First-principles data

We ran HISS on BSe (space group #160) and found that its computed direct gap E_g,dir is 4.560 eV and its m_h* (harmonic average over directions) is 0.645 m_0. We ran r2SCAN+SOC on the (10-11) surface plane of YLuO3 (space group #148) (9.3 Å thick) and found that its computed direct gap E_g,dir is 3.419 eV. When the (0 0 1) surface plane of ScBi3S6 (space group #11) (11.0 Å thick) is calculated with HSEsol+SOC, the computed direct gap E_g,dir is 1.397 eV. We ran DFT-LDA on the (001) surface of LaBiO4 (space group C2/c) (8.3 Å film) and found that its computed direct gap E_g,dir is 0.969 eV. We ran HISS+SOC on a sheet of SbTeCl (space group P3m1) (2 layers) and found that its computed direct gap E_g,dir is 0.942 eV and its m_h* (harmonic average over directions) is 1.155 m_0. We ran HSE12s on the (10-10) surface plane of CsKNaP (space group #164) (9.0 Å thick) and found that its computed direct gap E_g,dir is 0.459 eV. We ran HISS on a sheet of MoTe2 (space group P-6m2) (2 layers) and found that its computed direct gap E_g,dir is 1.467 eV and its m_h* (harmonic average over directions) is 0.521 m_0. Experimentally, bulk MoTe2 (P63/mmc) has a smallest direct gap of 1.03 eV (room-temperature photoluminescence). When Sn2S3Te (space group #12) is calculated with r2SCAN+D3(BJ), the computed direct gap E_g,dir is 0.855 eV.